Compound, Space group, experiment, Theory, Remark, Mean atomic volume [Å³ per atom]
fcc Pd, -, volume 14.71 Å³/atom (diffraction), EAM (force field), -, 14.7
CuPt-ordered GaP₀.₅As₀.₅, R3m, -, PBE, -, 22.2
rhombohedral Sn₂CGe, R3m, -, PBE, -, 22.7
triclinic HfTi₂VO₈, P-1, -, SevenNet-l3i5 (machine-learned potential), -, 11.1
WMoSe2Te2, Pm, -, PBE+D3(BJ), -, 22.2
zinc blende GaN, -, GaN (P63mc): volume 11.52 Å³/atom (diffraction), PBEsol, -, 11.4
tetragonal LaSiGeNbO₈, I-4m2, -, LDA, -, 11.9
In, I4/mmm, volume 26.02 Å³/atom (diffraction), optB88-vdW, -, 28.2
monoclinic GeSi₂, C2/m, -, PET-OMat-S (machine-learned potential), -, 21.4
CsCl-type MgLi, -, -, PBEsol, -, 19.8
orthorhombic GaAlNP, Pmc2₁, -, PBE, -, 15.4
tetragonal V₂FePd, P4/mmm, -, PET-OMat-S (machine-learned potential), -, 13.0
orthorhombic MnFe₂Ni, Pmmm, -, PBE, doubtful, 11.3
cubic ordered SrTe₀.₇₅Se₀.₂₅, Pm-3m, -, PBEsol, -, 34.7
monoclinic Cd₃S₂Se, Cm, -, Stillinger-Weber (force field), -, 25.8
tetragonal ordered Hf₀.₂₅Zr₀.₇₅C, I4/mmm, -, PBE, -, 12.9
orthorhombic Fe₅PtNi₄, Pmmm, -, EAM (force field), -, 11.5
orthorhombic Al₃P₂As, Pmn2₁, -, PBE, -, 21.7
trigonal K₂PdC₂, P-3m1, -, PET-OMat-S (machine-learned potential), -, 24.7
orthorhombic Hg₃In, Pmmn, -, PET-OMAD-S (machine-learned potential), -, 24.0
tetragonal ordered Al₀.₂₅In₀.₂₅Ga₀.₅Sb, P-42m, -, r2SCAN, -, 30.5
tetragonal ordered Ta₀.₅Nb₀.₅C, P4/mmm, -, BLYP, -, 11.7
monoclinic InAlO₃, C2/m, -, PBEsol, -, 11.9
bcc Sr, -, Sr (Fm-3m): volume 56.32 Å³/atom (diffraction), r2SCAN, -, 55.7
hexagonal graphite (C), -, volume 8.82 Å³/atom (diffraction), rVV10, -, 8.9
monoclinic ordered ScSbSe₀.₅Te₂.₅, Cm, -, PBE+D3(BJ), -, 27.9
cubic SrZrO3, Pm-3m, SrZrO3 (Pnma): volume 13.79 Å³/atom (diffraction), MACE-MPA-0 (machine-learned potential), -, 14.8
tetragonal Cs₅Sr₂Sb₃, I4/mmm, -, PBEsol, -, 46.5
orthorhombic ordered Cd₀.₆Zn₀.₂Hg₀.₂Se₀.₂Te₀.₈, C222, -, PBEsol, -, 31.3
tetragonal GeO₂, -, volume 9.20 Å³/atom (diffraction), PBEsol, -, 9.5
monoclinic ordered Sn₀.₅Ge₀.₅I₂, P2/m, -, rVV10, -, 39.3
tetragonal LaYO₂H₂, P4/nmm, -, MACE-MPA-0 (machine-learned potential), -, 14.0